Computed values

1. ordered Zn0.5Hg0.5AsP (R3m), superlattice with 1/1 periodicity: HSE03 calculated Eg 0.0 eV
2. GaInSSe2, free-standing 2D crystal: r2SCAN+D3(BJ) (remark: doubtful) valence band maximum below the vacuum level 4.9 eV
3. ordered Rb0.5K0.5BaP (P-4m2), superlattice with 2/2 periodicity: MS2 calculated Eg 1.4 eV
4. TaPd2Ni (I4/mmm): SevenNet-0 (machine-learned potential) volume per atom 15 Å³ per atom
5. Rb2Pt3Se4 (Fmmm): DFT-PBEsol heat of formation -0.7 eV/atom
6. Hf3Se2Te4Ti3 (R32), superlattice with 2/2 periodicity: DFT-HSE06 calculated Eg 0.0 eV
7. AlCoGe (P4/nmm): DFT-PBEsol N(E) within ~0.4 eV of EF 0.483 states/eV per atom, spin polarization near the Fermi level 10.74 %, maximum local spin moment 0.393 μ_B
8. BCNi2Rh4Sc2 (P4/mmm), superlattice with 1/1 periodicity: DFT-PBEsol (remark: doubtful: the average over energy may be far from the value at the Fermi level itself, and can even change the other way) N(E) within ~0.4 eV of EF 0.477 states/eV per atom
9. Mo2Nb3TaTi (R-3m), superlattice with 2/2 periodicity: HISS N(E) within ~0.4 eV of EF 0.751 states/eV per atom
10. AgSeTl (P4/nmm): DFT-HSE06 threshold energy for strong absorption (10 per micrometer) 1.530 eV, reflectance R at λ = 589 nm 34.30 %, refractive index n (λ = 589 nm) 3.670, imaginary part of the refractive index at 589 nm 0.731, refractive index n (λ = 193 nm) 1.773, imaginary part of the refractive index at 193 nm 1.893
11. ClIn (Fm-3m): DFT-PBEsol mass per unit volume 4.047 g/cm3, mean nearest-neighbour (NN) spacing 3.136 Å, a 6.271 Å, Cl–neighbour distance averaged over the 6 closest atoms 3.136 Å; vs measured: ClIn (phase not stated): density 4.19 g/cm³ (cubic)
12. delta-NTi: GFN1-xTB (tight binding) volume per atom 9 Å³ per atom; vs measured: volume 9.49 Å³/atom (diffraction)